DFT results

Q: What does r²SCAN+D3(BJ) give for In3Te4 (space group R-3m) (+1.5% uniaxial strain along [1-100])?
A: The calculated band gap is 0.0 eV.

Task: estimate the r2SCAN result for hexagonal BaBr2 (space group P-62m) (+3% uniaxial strain along [1-100], other dimensions held).
Answer: lowest optical phonon at the zone centre (negative if imaginary) 33.87 cm⁻¹, mean electronic relative permittivity 3.393 and long-wavelength refractive index (mean over directions) 1.842
When unstrained BaBr2 (orthorhombic, Pnma) is measured, the refractive index is 1.75 (at 589 nm).

Task: estimate the PBEsol result for BiAuOSe (space group Cmme) (on the lattice of YAuOSe).
Answer: density of states within about 0.2 eV of the Fermi level 0.034 states/eV per atom

Q: What does PBEsol give for ordered Sn0.8Ge0.2Se (space group I4)?
A: The bulk modulus is 50 GPa.

Task: estimate the PET-OMAD-S (machine-learned potential) result for PdCuSb2 (space group P-3m1).
Answer: shear modulus (Hill average) 29.58 GPa, Young's modulus (Hill average) 80.52 GPa, elastic constant C11 127.7 GPa, elastic constant C12 81.62 GPa, elastic constant C13 73.85 GPa and elastic constant C33 156.3 GPa

Task: estimate the MACE-MPA-0 (machine-learned potential) result for CsTlTeSe4 (space group Cm).
Answer: shear modulus (Hill average) 4.09 GPa, Young's modulus (Hill average) 10.92 GPa, Poisson's ratio (Hill average) 0.334, longitudinal speed of sound in a polycrystal 1.772 km/s, transverse speed of sound in a polycrystal 0.885 km/s and elastic Debye temperature 89.99 K

Task: estimate the r2SCAN result for BSi2As (space group I-42d) (+1.5% biaxial strain in the (001) plane, other dimensions held).
Answer: energy relative to the unstrained cell 6.098 meV/atom and mean in-plane stress, positive in tension 3.917 GPa

Q: What does CHGNet 0.3.0 (machine-learned potential) give for Rb3WO3F3 (space group R3)?
A: The elastic constant C44 is 11.47 GPa, the Poisson's ratio (Hill average) is 0.334, the longitudinal speed of sound in a polycrystal is 2.841 km/s, the transverse speed of sound in a polycrystal is 1.417 km/s and the elastic Debye temperature is 174.0 K.

Task: estimate the r2SCAN result for RbLaS2 (space group R3m).
Answer: calculated smallest direct gap 3.332 eV

Task: estimate the mTASK result for ReNb2S2Se4 (space group P3m1).
Answer: calculated band gap 0.0 eV

Q: What does HSE06 give for MgZn3O4 (space group Cmmm) (-3.6% uniaxial strain along [100], other dimensions held)?
A: The calculated band gap is 3.3 eV.
In the lab, Mg0.25Zn0.75O (alloy, wurtzite, P63mc) shows a band gap of 3.8 eV (film, 300 K, optical absorption).

Q: What does HSE06 give for W2TiMoSe8 (space group Pmm2)?
A: The calculated band gap is 0.0 eV.

Q: What does r2SCAN give for La2IrNi2 (space group Immm)?
A: The density of states within about 0.2 eV of the Fermi level is 0.853 states/eV per atom, the Drude plasma energy (mean over directions) is 3.526 eV and the resistivity times mean free path, ρλ (mean over directions) is 13.44 10⁻¹⁶ Ω m².

Task: estimate the r2SCAN result for LaPdIrGe2 (space group I-4m2) (on the lattice of LaCoIrGe2).
Answer: resistivity at 300 K 53 μΩ cm

Q: What does r2SCAN give for NaAlS2 (space group R3m)?
A: The volume is 18 Å³/atom.

Task: estimate the r2SCAN result for ordered Sc0.25Ga0.5Al0.25N (space group Amm2).
Answer: calculated smallest direct gap 3.103 eV

Q: What does WC give for KLaSTe (space group R3m)?
A: The electron effective mass is 0.62 m_e.

Task: estimate the PBEsol result for ordered ZrPtGe0.5Sn0.5 (space group R3m).
Answer: static dielectric constant 21

Q: What does TASK give for KCdPO4 (space group I-4)?
A: The calculated band gap is 5.6 eV.

Task: estimate the PBEsol result for LiBeAs (space group P6_3/mmc).
Answer: elastic Debye temperature 455.1 K

Q: What does HSE06 give for ordered Ba0.25Sr0.5Ca0.25Se (space group P2/m) (-3% uniaxial strain along [100])?
A: The longest distance from Sr to its first shell of neighbours is 3.194 Å and the mean transverse strain is 0.833 %.

Task: estimate the HSEsol result for RhPtAl2 (space group Cmmm).
Answer: volume 14 Å³/atom

Task: estimate the r2SCAN result for ordered Mg0.25Hg0.25Zn0.5Te (space group P3m1).
Answer: formation energy -0.6 eV/atom

Q: What does HSE06 give for La2CuPS5 (space group Ima2)?
A: The density is 4.712 g/cm³, the mean distance to the nearest neighbour is 2.332 Å, the lattice constant a is 13.00 Å, the lattice constant b is 7.507 Å, the lattice constant c is 7.696 Å and the mean distance from the P site to its 4 nearest neighbours is 2.397 Å.